## orthorhombic V2Cu3LiF12 (Cmmm, no. 65)
DFT (r2SCAN) results
net magnetic moment μ: 0.1 μB/atom

## cubic Co4NbTa (F-43m, no. 216)
SCAN results
net magnetic moment μ: 1.0 μB/atom

## orthorhombic TiMnO2Br2 (Pmm2, no. 25)
DFT (LDA) results
net magnetic moment μ: 0.8 μB/atom

## monoclinic FeOCl (P2/c, no. 13), uniaxially strained by -1% along [100]
HSE03 results
net magnetic moment μ: 0.0 μB/atom

## rhombohedral Mo3Co (R-3m, no. 166)
DFT-PBEsol results
remark: not the ground state
net magnetic moment μ: 0.0 μB/atom

## monoclinic VP2O7 (P21, no. 4), -2.4% equibiaxial strain in (100)
DFT-PBE results
net magnetic moment μ: 0.1 μB/atom

## tetragonal Cu4PtPdCo2 (P4mm, no. 99), same cell size and shape as Co2NiPtCu4
LDA (VWN) results
net magnetic moment μ: 0.5 μB/atom

## L12 Fe3Ni (Pm-3m), on the lattice of Fe3Pt
MS2 results
remark: doubtful: the cells may be in different spin or electronic states, so their differences needn't come from the stated change
net magnetic moment μ: 2.1 μB/atom

## cubic Co3Mn4LaO12 (Im-3, no. 204)
PBE+U results
net magnetic moment μ: 1.1 μB/atom

## cubic Cr2MnO4 (F-43m, no. 216)
PBEsol+U results
net magnetic moment μ: 0.9 μB/atom
measured: Cr2MnO4 (spinel, Fd-3m): saturation moment per atom = 0.171 μB (net moment below Curie temperature, conical spiral structure)

## InNi3F7 (Imma)
DFT (r2SCAN) results
net magnetic moment μ: 0.0 μB/atom

## cubic Fe4YLu (F-43m, no. 216)
DFT-PBEsol results
net magnetic moment μ: 1.0 μB/atom

## hexagonal NbVS4 (P-6m2, no. 187), -1.2% equibiaxial strain in (0001)
DFT (r2SCAN) results
net magnetic moment μ: 0.2 μB/atom

## orthorhombic Ni2FeMn (Cmmm, no. 65), +2.4% (100) biaxial strain, out-of-plane dimension fixed
DFT-PBEsol results
net magnetic moment μ: 0.0 μB/atom

## tetragonal VBa6SiO10 (I-42m, no. 121)
DFT (r2SCAN) results
net magnetic moment μ: 0.1 μB/atom

## hexagonal FeCo (P-6m2, no. 187)
DFT-PBE results
net magnetic moment μ: 2.1 μB/atom
measured: FeCo (CuZn type, Pm-3m): saturation moment per atom = 2.35 μB (0 K, ordered state)

## spinel TiCo2O4 (Fd-3m, no. 227), at a pressure of 10 GPa
DFT-PBEsol results
net magnetic moment μ: 0.9 μB/atom

## antiperovskite RhFe3N, +0.5% equibiaxial strain in (001)
DFT (r2SCAN) results
net magnetic moment μ: 1.9 μB/atom
measured: unstrained RhFe3N (Pm-3m): saturation moment per atom = 1.66 μB (powder, saturation magnetisation)

## rhombohedral Fe2LaPbO6 (R32, no. 155)
DFT-PBEsol results
net magnetic moment μ: 0.6 μB/atom

## rhombohedral Ta3MnLi2O8 (R3m, no. 160), +3% strain along [0001], no Poisson relaxation
DFT-PBE results
net magnetic moment μ: 0.3 μB/atom

## Ni2OTe (P21/m)
PBE+U results
net magnetic moment μ: 0.1 μB/atom

## trigonal Cu2MgCd3O6 (P31m, no. 157)
DFT-PBEsol results
net magnetic moment μ: 0.2 μB/atom

## tetragonal MnNbN (I-4m2, no. 119), same cell size and shape as VMnN
DFT-PBE results
net magnetic moment μ: 0.4 μB/atom

## TaV2MoS6 (R3)
DFT (r2SCAN) results
remark: doubtful
net magnetic moment μ: 0.3 μB/atom

## Gd2EuO3 (Imm2), +4.5% uniaxial strain along [100], other dimensions held
DFT-PBE results
net magnetic moment μ: 0.0 μB/atom

## cubic MnNi3 (Pm-3m, no. 221), same cell size and shape as Be3Mn
DFT-PBEsol results
net magnetic moment μ: 0.8 μB/atom
measured: unstrained MnNi3 (phase not stated): saturation moment per atom = 1.02 μB

## tetragonal MnMgTe2 (P-4m2, no. 115)
hybrid DFT (HSE06) results
remark: not the ground state
net magnetic moment μ: 1.2 μB/atom

## MgFeO2 (P4/mmm)
DFT-PBE results
net magnetic moment μ: 0.7 μB/atom

## monoclinic Ni2Co5Fe7 (P2/m, no. 10), +2% equibiaxial strain in (001)
DFT (r2SCAN) results
net magnetic moment μ: 2.2 μB/atom

## rhombohedral CoCeO3 (R-3c, no. 167)
LDA (VWN) results
net magnetic moment μ: 0.2 μB/atom

## monoclinic Cr2Na5F13 (C2/m, no. 12)
DFT (r2SCAN) results
net magnetic moment μ: 0.2 μB/atom

## Sr2MnReSb4 (I-4m2)
DFT (LDA) results
net magnetic moment μ: 0.3 μB/atom